When Pd3V (I4/mmm) is measured, the shear modulus is 75.5 GPa (ultrasonic sound velocities at 10 MHz). According to SevenNet-0 (machine-learned potential), Pd₃V in P6₃/mmc has a shear modulus (VRH average) of 39.69 GPa, a Young's modulus E in the Hill approximation of 110.5 GPa, a single-crystal elastic constant C11 of 240.8 GPa, a single-crystal elastic constant C12 of 144.1 GPa, a single-crystal elastic constant C13 of 126.2 GPa and a single-crystal elastic constant C33 of 251.4 GPa.